DFT results

Sr2Si3Al5 [P-4m2] | r2SCAN+rVV10 | volume: 21.0 Å³ per atom
tetragonal ordered Ni2Ge0.5Si0.5 [P4/mmm] | MS-PBEl | volume: 12.6 Å³ per atom
trigonal barium zincate [P3121] | vdW-DF-cx | volume: 16.8 Å³ per atom [experimental value: volume 17.00 Å³/atom (diffraction)]
rhombohedral ordered Sc0.5Al0.5N [R3m], -3% biaxial strain in the (11-20) plane | CHGNet 0.3.0 (machine-learned potential) | volume: 12.2 Å³ per atom
KNa4Cl5 [R-3m] | AM05 | volume: 24.6 Å³ per atom
rhombohedral ordered CdS0.4Se0.6 [R3m] | HSE06 | volume: 27.5 Å³ per atom
cubic Hf1 Zn3 [Pm-3m] | LDA | volume: 15.1 Å³ per atom
tetragonal Nb2 Pt1 Ti1 [P42/mmc] | PBEsol | volume: 16.5 Å³ per atom
orthorhombic Co2 Hf3 Sc1 [Fmm2] | r2SCAN | volume: 17.9 Å³ per atom
tetragonal La2 Mg2 Pd1 [I4/mmm] | HISS | volume: 28.0 Å³ per atom
trigonal ordered Mg0.5Cd0.5S [P3m1], -2% uniaxial strain along [1-100] | CHGNet 0.3.0+D3(BJ) (machine-learned potential) | volume: 23.6 Å³ per atom
cubic Ba4 Po1 Te3 [Pm-3m] | r2SCAN | volume: 44.7 Å³ per atom
3R-molybdenum diselenide [R3m], +0.5% uniaxial strain along [1-100] | LDA | volume: 19.7 Å³ per atom
A15 V3Ir [Pm-3n] | HISS | volume: 13.1 Å³ per atom [experimental value: volume 13.70 Å³/atom (diffraction)]
cubic Be1 Cd3 S4 [P-43m] | r2SCAN+D3(BJ)-ATM | volume: 21.9 Å³ per atom
CsZnSbCl6 [P312] | PET-OMat-S (machine-learned potential) | volume: 34.7 Å³ per atom
orthorhombic Ag1 Cu1 Y1 [Cmcm] | PET-OMat-S (machine-learned potential) | volume: 20.0 Å³ per atom
rhombohedral As2 Cs1 K2 Rb1 Zn1 [R3m] | PBEsol | volume: 38.9 Å³ per atom
orthorhombic strontium hafnate [Imma] | r2SCAN0 | volume: 13.5 Å³ per atom
tetragonal Cu2 Nb1 Ni1 [P4mm] | PBEsol | volume: 12.6 Å³ per atom
tetragonal Al2 Ga1 In1 Sb4 [P-4m2] | LAK | volume: 32.3 Å³ per atom
Ta2GaC MAX phase [P63/mmc], +2.4% biaxial strain in the (0001) plane | LDA | volume: 14.0 Å³ per atom
tetragonal Ru3 Si2 Ta1 [P4/mmm] | r2SCAN+D3(BJ)-ATM | volume: 13.3 Å³ per atom
scheelite calcium tungstate, at 6 GPa | HSE06 | volume: 12.3 Å³ per atom [experimental value: CaWO4 (I41/a) at ambient pressure: volume 13.04 Å³/atom (298 K, diffraction)]
tetragonal C1 Ge3 Pb4 [P-4m2], +3% biaxial strain in the (001) plane | r2SCAN | volume: 29.1 Å³ per atom
C40 vanadium disilicide, -1.2% uniaxial strain along [11-20] | PBEsol | volume: 12.3 Å³ per atom [experimental value: unstrained VSi2 (P6422): volume 12.82 Å³/atom (diffraction)]
orthorhombic Sc1 Zr1 [Pmma], 1 + 1 superlattice | BLYP | volume: 24.3 Å³ per atom
LiKPdH2 [I4mm] | PET-OMAD-S (machine-learned potential) | volume: 15.5 Å³ per atom
hexagonal Al1 B1 Ta2 [P63/mmc] | HSE06 | volume: 15.0 Å³ per atom
rhombohedral B2 N1 P1 [R3m] | PBEsol | volume: 8.7 Å³ per atom
hexagonal N5 Ta4 W1 [P-6m2] | HISS | volume: 10.4 Å³ per atom
SrSe4 [Cmmm] | TM | volume: 27.6 Å³ per atom